Simulation summary

According to rev-vdW-DF2, h-BN has a volume of 8.9 Å3/atom. In experiments on BN (P63/mmc), the volume is 9.04 Å³/atom (diffraction).
At the DFT-HSE06 level, RbAlPH (#186) (biaxially strained by +3% in the (0001) plane) shows a unit-cell edge length a of 4.088 Å, a lattice parameter c of 12.54 Å, a volumetric mass density of 2.642 g/cm^3, a mean nearest-neighbor separation of 2.126 Å, a distance from aluminum to the closest atom in its first coordination shell of 1.656 Å and a distance from Al to its farthest first-shell neighbor of 1.656 Å.